[DFT-PBEsol] β-quartz GeO2 (No. 180): mean atomic volume = 16.4 Å3/atom [experiment: GeO2 (P42/mnm): volume = 9.21 Å³/atom (diffraction)]